| formula | symmetry | case | functional | remark | magnetic moment [μ_B/atom] | experiment |
|---|---|---|---|---|---|---|
| orthorhombic FeSe | Cmme, #67 | (001) in-plane biaxial strain of -0.75% | hybrid DFT (HSE06) | - | 0.0 | - |
| LuMn₄O₇Sr | Cc, #9 | - | PBE+U | - | 0.1 | - |
| BFeO₃ | R-3c, #167 | using the ScBO₃ cell parameters | AM05 | - | 1.0 | - |
| Fe₄P₄Ta₅ | I4/m, #87 | - | DFT-PBE | - | 0.2 | - |
| tau-B₆Ni₂₁Sn₂ | - | - | DFT-PBE | - | 0.0 | - |
| Ba₂NaO₆Os | Fm-3m, #225 | - | DFT-PBE | - | 0.1 | saturation moment per atom = 0.02 μB (double perovskite) |
| LiLaVAs2 | Pmmm | +3.6% biaxial strain in the (100) plane | rSCAN | - | 0.5 | - |
| VOBrI | - | sheet | DFT-PBE | - | 0.2 | - |
| Cu₄Ga₄Gd₃ | Cm, #8 | - | PBE+U | - | 0.0 | - |
| CoPtPdRu | Pmmm | - | DFT (LDA) | - | 0.6 | - |
| F₇GaMnTl₂ | Imma, #74 | - | PBE+U | - | 0.0 | - |
| γ′-CFe₄ | - | (001) in-plane biaxial strain of +3% | DFT-PBE | - | 1.7 | - |
| FeNiO₂ | C2/m, #12 | (100) in-plane biaxial strain of +2% | DFT-PBEsol | - | 0.0 | - |
| O₄TiV | Pnc2, #30 | -3% strain applied along the [001] axis | DFT (r2SCAN) | - | 0.2 | - |
| MnN₂Sn | P3m1, #156 | (0001) in-plane biaxial strain of +1.5% | r²SCAN+rVV10 | - | 0.7 | - |
| C₃CrTa₂ | P-3m1, #164 | - | DFT-PBEsol | - | 0.3 | - |
| Mn4SeTe3 | P-6m2 | - | DFT-PBEsol | not the ground state | 1.8 | - |
| Rb4CuPBr3 | P-6m2 | - | DFT-PBEsol | - | 0.0 | - |
| Co₃IrSi₄ | Pm, #6 | - | DFT-PBE | - | 0.1 | - |
| MoSTe₃V | P3m1, #156 | - | LDA (VWN) | - | 0.1 | - |
| MnO₈RbW₂ | C2/c, #15 | - | DFT (r2SCAN) | - | 0.3 | - |
| FeNbO₆Pb₂ | P4/mmm, #123 | (001) in-plane biaxial strain of -0.8% | DFT-PBEsol | - | 0.3 | - |
| NiFe | Pm-3m | on the lattice of NiZn | DFT-PBEsol | - | 1.8 | unstrained Fe0.5Ni0.5 (alloy, Fm-3m): saturation moment per atom = 1.69 μB (experimental value quoted from Swartzendruber et al.) |
| CdMnSeTe | R3m, #160 | uniaxial [0001] strain of +2%, laterally clamped | DFT (LDA) | not the ground state | 1.2 | - |
| Cs₃F₉Fe₂Mn | P6₃/mmc, #194 | - | PBE+U | - | 0.0 | - |
| Mn₂O₆SnTi | R3, #146 | - | DFT-PBEsol | - | 0.0 | - |
| Fe₂Sn | Cmmm, #65 | - | DFT (r2SCAN) | - | 0.0 | - |
| PtTe₄V | C2/m, #12 | uniaxial [001] strain of -2.25%, laterally clamped | PBE+D3(BJ) | - | 0.2 | - |
| Gd6Zn23Ge | Fm-3m | - | PBE+U | - | 1.5 | - |
| AuCrTe₂ | P-3m1, #164 | (11-20) in-plane biaxial strain of -1% | DFT-PBE | - | 0.8 | - |
| Ag₂MnNi | P4/mmm, #123 | - | DFT-PBEsol | - | 1.1 | - |
| KMnS2 | C2/c | +1.6% uniaxial strain along [100], other dimensions held | DFT-PBEsol | - | 0.5 | - |